Simulation summary

crystal  space group  system  measured  theory  calculated band gap Eg [eV]
Na2LiTe3 (100)  Cmcm  t_film = 14.1 Å  -  PBEsol  0.0
ScInN2  P3m1  -  -  PBEsol0  2.4
LiAsSe2 (010)  Cc  t_film = 8.1 Å  bulk LiAsSe2 (Cc): band gap 1.11 eV (powder)  PBEsol  0.7
Cr2MoSi  Ama2  -  -  PBEsol  0.0